Simulation summary

Task: estimate the vdW-DF-C09 result for ordered Mg<sub>0.5</sub>Cd<sub>0.5</sub>S (space group R3m).
Answer: calculated min. direct gap 1.966 eV

Q: What does r2SCAN give for ZrTi<sub>3</sub>Si<sub>3</sub>Ge (space group Pm)?
A: The V/N is 15.8 A^3/atom.

Q: What does rev-vdW-DF2 give for ordered Sn<sub>0.25</sub>Ge<sub>0.75</sub>Te (space group Pm) (biaxial ε<sub>∥</sub> = -2%, (001) plane)?
A: The lattice parameter a is 4.485 Å, the length of lattice vector b is 4.181 Å, the lattice constant c is 11.97 Å, the calculated density is 6.271 g/cm^3, the average nearest-neighbor distance ⟨d<sub>NN</sub>⟩ is 2.815 Å and the shortest bond length from Sn to its first coordination sphere is 2.991 Å.

Q: What does PBEsol give for Cr2O3 (space group R-3c) (+1.5% uniaxial strain along [11-20])?
A: The calculated band gap E<sub>g</sub> is 1.39 eV.
In the lab, unstrained Cr2O3 (eskolaite, R-3c) shows a band gap of 3.5 eV.

Q: What does rigid-ion Morse (force field) give for TiSiO<sub>4</sub> (titanium orthosilicate) (space group P2) (under uniaxial strain of +0.8% in the [010] direction)?
A: The V/N is 15.7 A^3/atom.

Task: estimate the MACE-MPA-0 (machine-learned potential) result for TaMo2W4Al (space group P4/mmm).
Answer: V/N 16.0 A^3/atom

Task: estimate the GFN1-xTB (tight binding) result for W2Zr2S3Se5 (space group P3m1) (remark: doubtful: it relaxed to a cell whose proportions differ from the given one's by over 8%).
Answer: single-crystal elastic constant C33 76.57 GPa and single-crystal elastic constant C44 8.23 GPa

Q: What does PET-OMAD-S (machine-learned potential) give for Pt<sub>2</sub>Pd<sub>2</sub>GeSi<sub>3</sub> (space group Pm) (biaxial ε<sub>∥</sub> = +0.5%, (001) plane)?
A: The strain energy is 0.523 meV/atom and the average of the two in-plane principal stresses (tension taken as positive) is 1.097 GPa.

Task: estimate the PBE result for Fe<sub>6</sub>PtNi (space group P4/mmm) (under uniaxial strain of -0.5% in the [100] direction).
Answer: density of states within about 0.2 eV of the Fermi energy 0.847 states/eV per atom, electron spin polarization in an energy window around E<sub>F</sub> -60.02 % and largest single-site spin moment (m<sub>max</sub>) 2.829 μ_B

Task: estimate the MACE-MPA-0 (machine-learned potential) result for Mg3Cd3Zn2O8 (space group Pmm2).
Answer: E<sub>f</sub> -1.80 eV atom⁻¹

Task: estimate the PBEsol result for AlN (space group Fm-3m) (at 6 GPa).
Answer: V/N 8.1 A^3/atom
In experiments on AlN (P63mc) at ambient pressure, the volume is 10.43 Å³/atom (diffraction).

Task: estimate the PBE result for CoCu<sub>2</sub>Sn (space group P4/mmm).
Answer: magnetic moment per atom 0.09 μ_B/atom

Q: What does PET-MAD-S 1.6+D3(BJ) (machine-learned potential) give for ordered Ge<sub>0.2</sub>Si<sub>0.8</sub>C (space group I-4) (under uniaxial strain of -1% in the [110] direction)?
A: The strain energy is 1.174 meV/atom and the uniaxial stress σ (positive in tension) is -3.607 GPa.

Q: What does PBEsol give for Sr2MgB2Se6 (space group C2/m)?
A: The V/N is 23.8 A^3/atom.

Q: What does PET-OMAD-S (machine-learned potential) give for PdCuAuSn (space group F-43m) (at 5 GPa)?
A: The V/N is 15.4 A^3/atom.

Q: What does PBE+D3(BJ) give for In6TeSe2S3 (space group Cm)?
A: The E<sub>f</sub> is -0.49 eV atom⁻¹.

Q: What does PBEsol give for Zr2GeSiO8 (space group P3) (+0.75% uniaxial strain along [11-20])?
A: The conduction-band effective mass is 0.80 m0.

Task: estimate the HSE06@PBE result for ZnIn<sub>2</sub>O<sub>4</sub> (zinc indate) (space group Pnma) (under an applied pressure of 1.5 GPa).
Answer: calculated band gap E<sub>g</sub> 2.16 eV

Q: What does PBE give for elpasolite cesium sodium yttrium chloride?
A: The calculated min. direct gap is 5.014 eV.

Q: What does PBE give for GaAs (gallium(III) arsenide) (biaxial ε<sub>∥</sub> = -1.5%, (001) plane)?
A: The V/N is 23.4 A^3/atom.
As measured, unstrained GaAs (F-43m) has a volume of 22.59 Å³/atom (diffraction).

Q: What does r2SCAN give for TiV<sub>2</sub> (space group Fd-3m) (under uniaxial strain of -1.5% in the [111] direction)?
A: The lattice parameter a is 7.100 Å, the calculated density is 5.561 g/cm^3, the average nearest-neighbor distance ⟨d<sub>NN</sub>⟩ is 2.633 Å, the shortest bond length from Ti to its first coordination sphere is 2.918 Å, the longest Ti bond length in the first coordination shell is 3.094 Å and the avg. transverse strain ε<sub>T</sub> is 0.881 %.

Task: estimate the PBE result for Nb<sub>2</sub>Zr<sub>2</sub>N<sub>3</sub> (space group I4/mmm) (under uniaxial strain of +2.4% in the [110] direction).
Answer: V/N 13.0 A^3/atom

Task: estimate the PET-OMat-S (machine-learned potential) result for PtCo<sub>2</sub>Al<sub>6</sub> (space group Immm) (remark: without LO-TO splitting).
Answer: maximum zone-center phonon frequency (no LO-TO splitting) 333 cm^-1

Q: What does PBE give for ordered Ti<sub>0.5</sub>Zr<sub>0.5</sub>O<sub>2</sub> (space group R-3m)?
A: The calculated min. direct gap is 1.796 eV.
As measured, Ti0.5Zr0.5O2 (alloy, Pbcn) has a band gap of 3.65 eV (diffuse reflectance at room temperature).